1. Tl5Zr4Sc (#123): PET-OMat-S (machine-learned potential) single-crystal elastic constant C44 56.09 GPa, polycrystalline Poisson's ratio ν (Hill average) 0.294, longitudinal acoustic velocity (polycrystalline average) 3.530 km/s, polycrystalline shear wave velocity 1.905 km/s, Debye temperature from elastic constants 222.7 K
2. Ti2Fe2RhPtAl2 (P-4m2): PET-OMat-S (machine-learned potential) single-crystal elastic constant C44 104.6 GPa, polycrystalline Poisson's ratio ν (Hill average) 0.306, longitudinal acoustic velocity (polycrystalline average) 5.923 km/s, polycrystalline shear wave velocity 3.129 km/s, Debye temperature from elastic constants 437.1 K
3. MnInAsSe (R3m): DFT-PBEsol (remark: not the ground state) single-crystal elastic constant C44 14.79 GPa, largest local magnetic moment (spin contribution) 4.281 μB, polycrystalline Poisson's ratio ν (Hill average) 0.345, longitudinal acoustic velocity (polycrystalline average) 3.917 km/s, polycrystalline shear wave velocity 1.907 km/s, Debye temperature from elastic constants 214.4 K
4. MnGe2 (I4/mmm): PET-OMat-S (machine-learned potential) single-crystal elastic constant C44 86.36 GPa, polycrystalline Poisson's ratio ν (Hill average) 0.298, longitudinal acoustic velocity (polycrystalline average) 5.417 km/s, polycrystalline shear wave velocity 2.908 km/s, Debye temperature from elastic constants 402.0 K
5. MnLaSiN (#129): PET-OMat-S (machine-learned potential) single-crystal elastic constant C44 71.52 GPa, polycrystalline Poisson's ratio ν (Hill average) 0.288, longitudinal acoustic velocity (polycrystalline average) 5.988 km/s, polycrystalline shear wave velocity 3.268 km/s, Debye temperature from elastic constants 433.1 K
6. Zn4HgCdTe6 (#156): Stillinger-Weber (force field) single-crystal elastic constant C44 15.99 GPa, polycrystalline Poisson's ratio ν (Hill average) 0.327, longitudinal acoustic velocity (polycrystalline average) 3.496 km/s, polycrystalline shear wave velocity 1.774 km/s, Debye temperature from elastic constants 190.3 K
7. AlCoRhMn (#216): DFT-HSE06 single-crystal elastic constant C44 90.40 GPa, largest local magnetic moment (spin contribution) 4.021 μB, polycrystalline Poisson's ratio ν (Hill average) 0.276, longitudinal acoustic velocity (polycrystalline average) 5.561 km/s, polycrystalline shear wave velocity 3.094 km/s, Debye temperature from elastic constants 432.5 K
8. PtMoTi2 (#123): MACE-MPA-0 (machine-learned potential) single-crystal elastic constant C44 54.24 GPa, polycrystalline Poisson's ratio ν (Hill average) 0.333, longitudinal acoustic velocity (polycrystalline average) 5.095 km/s, polycrystalline shear wave velocity 2.548 km/s, Debye temperature from elastic constants 339.4 K
9. AlTi4C2N3 (#160): PET-OMat-S (machine-learned potential) single-crystal elastic constant C44 165.0 GPa, polycrystalline Poisson's ratio ν (Hill average) 0.225, longitudinal acoustic velocity (polycrystalline average) 9.834 km/s, polycrystalline shear wave velocity 5.856 km/s, Debye temperature from elastic constants 906.4 K
10. Pt4TiEu3 (#123): PET-OMat-S (machine-learned potential) single-crystal elastic constant C44 30.27 GPa, polycrystalline Poisson's ratio ν (Hill average) 0.368, longitudinal acoustic velocity (polycrystalline average) 3.182 km/s, polycrystalline shear wave velocity 1.456 km/s, Debye temperature from elastic constants 176.6 K
11. CaBaSbH (#186): MACE-MPA-0 (machine-learned potential) single-crystal elastic constant C44 21.64 GPa, polycrystalline Poisson's ratio ν (Hill average) 0.258, longitudinal acoustic velocity (polycrystalline average) 3.594 km/s, polycrystalline shear wave velocity 2.052 km/s, Debye temperature from elastic constants 211.9 K
12. ZnPb3Se2Te2 (#166): GFN1-xTB (tight binding) single-crystal elastic constant C44 18.35 GPa, polycrystalline Poisson's ratio ν (Hill average) 0.411, longitudinal acoustic velocity (polycrystalline average) 3.290 km/s, polycrystalline shear wave velocity 1.278 km/s, Debye temperature from elastic constants 143.9 K
13. Co4Cr (#87): MACE-MPA-0 (machine-learned potential) single-crystal elastic constant C44 164.5 GPa, polycrystalline Poisson's ratio ν (Hill average) 0.265, longitudinal acoustic velocity (polycrystalline average) 6.533 km/s, polycrystalline shear wave velocity 3.694 km/s, Debye temperature from elastic constants 553.3 K
14. AuNb (#123): MACE-MPA-0 (machine-learned potential) single-crystal elastic constant C44 104.6 GPa, polycrystalline Poisson's ratio ν (Hill average) 0.352, longitudinal acoustic velocity (polycrystalline average) 4.607 km/s, polycrystalline shear wave velocity 2.201 km/s, Debye temperature from elastic constants 283.2 K
15. Co9WVTi (#160): PET-OMat-S (machine-learned potential) single-crystal elastic constant C44 104.4 GPa, polycrystalline Poisson's ratio ν (Hill average) 0.261, longitudinal acoustic velocity (polycrystalline average) 6.113 km/s, polycrystalline shear wave velocity 3.478 km/s, Debye temperature from elastic constants 513.0 K
16. nickel monosilicide (NiSi) (#123): CHGNet 0.3.0 (machine-learned potential) single-crystal elastic constant C44 47.82 GPa, polycrystalline Poisson's ratio ν (Hill average) 0.389, longitudinal acoustic velocity (polycrystalline average) 5.942 km/s, polycrystalline shear wave velocity 2.532 km/s, Debye temperature from elastic constants 381.5 K [observed: NiSi (Pnma): Debye temperature 497 K (single crystal, calorimetric, T^3 term of the low-temperature specific heat)]